crystal & symmetry & system & method & result & experimental value \\
\hline
AuIn & P21/m, No. 11 & - & GGA-PBEsol & lattice parameter a 3.599 Å; cell parameter along the b axis 4.300 Å; c-axis lattice parameter 5.609 Å; crystallographic density D_x 12.65 g/cm3; average distance from each atom to its closest neighbor 2.788 Å; average distance between In and its 6 nearest neighbours 2.889 Å & - \\
CaLaAgTe3 & P21/m, No. 11 & - & r²SCAN & lattice parameter a 9.050 Å; cell parameter along the b axis 4.390 Å; c-axis lattice parameter 9.865 Å; crystallographic density D_x 5.814 g/cm3; average distance from each atom to its closest neighbor 3.020 Å; lattice parameter β (conventional cell) 102.6 ° & - \\
ordered PbSe0.375Te0.625 & P2/m, No. 10 & - & r²SCAN & lattice parameter a 9.040 Å; cell parameter along the b axis 6.437 Å; c-axis lattice parameter 10.10 Å & - \\
ordered Sn0.1Ge0.1Si0.8 & Cm, No. 8 & - & r²SCAN & lattice parameter a 20.46 Å; cell parameter along the b axis 3.933 Å; c-axis lattice parameter 5.574 Å; crystallographic density D_x 3.201 g/cm3; average distance from each atom to its closest neighbor 2.376 Å; lattice parameter β (conventional cell) 105.8 ° & - \\
In4Ga2B2As7N & Cm, No. 8 & intermediate pair configuration & r²SCAN & lattice parameter a 13.82 Å; cell parameter along the b axis 7.770 Å; c-axis lattice parameter 13.64 Å; d_min(N–N) 4.853 Å & - \\
MnGa & R-3m, No. 166 & Ti_Mn (site 1 of 3), sublattice concentration 1/13 & GGA-PBEsol & lattice parameter a 12.47 Å; c-axis lattice parameter 7.560 Å; mean distance between the dopant and its 12 nearest neighbours 2.550 Å; volume change per atom 1.665 % & - \\
NbAs2 & C2/m, No. 12 & Cr_Nb, doped with 16.7% chromium & r²SCAN & lattice parameter a 9.328 Å; cell parameter along the b axis 3.400 Å; c-axis lattice parameter 7.798 Å; mean distance between the dopant and its 11 nearest neighbours 2.829 Å; volume change per atom -1.609 % & - \\
Ca5P8 & C2/m & - & r²SCAN & lattice parameter a 6.912 Å; cell parameter along the b axis 11.90 Å; c-axis lattice parameter 7.484 Å & a = 6.899, b = 11.883 Å (experimental cell quoted from ICSD 74854, on the paper's own axes) \\
CuBi4Te7 & P-3m1 & - & r²SCAN+D3(BJ) & lattice parameter a 4.296 Å; c-axis lattice parameter 24.09 Å & - \\
Ta2Nb4CN5 & P-6m2 & - & r²SCAN & lattice parameter a 2.965 Å; c-axis lattice parameter 17.23 Å & - \\
V5Se4 & I4/m, No. 87 & - & r²SCAN & lattice parameter a 9.264 Å; c-axis lattice parameter 3.341 Å & - \\
Ag2ZnSiO4 & Pc, No. 7 & vanadium on the Si site, sublattice concentration 1/4 & r²SCAN & lattice parameter a 5.509 Å; cell parameter along the b axis 5.507 Å; c-axis lattice parameter 8.840 Å; mean distance between the dopant and its 4 nearest neighbours 1.724 Å; volume change per atom 2.390 % & - \\
Pt2Cu5Ge & Pbam, No. 55 & - & r²SCAN & lattice parameter a 5.292 Å; cell parameter along the b axis 10.55 Å; c-axis lattice parameter 3.694 Å & - \\
Hf3Ni2Ge3 & Cmcm, No. 63 & - & r²SCAN & lattice parameter a 3.896 Å; cell parameter along the b axis 9.902 Å; c-axis lattice parameter 13.17 Å & - \\
Sc3Si5 & P31m, No. 157 & Ge_Si (6-fold site), sublattice concentration 1/15 & r²SCAN & lattice parameter a 6.333 Å; c-axis lattice parameter 3.881 Å; mean distance between the dopant and its 2 nearest neighbours 2.462 Å; volume change per atom 0.872 % & - \\
BeAg2SiSe4 & I-4 & - & GGA-PBEsol & lattice parameter a 5.802 Å; c-axis lattice parameter 10.35 Å; crystallographic density D_x 5.422 g/cm3; average distance from each atom to its closest neighbor 2.333 Å; average distance between Ag and its 4 nearest neighbours 2.606 Å & - \\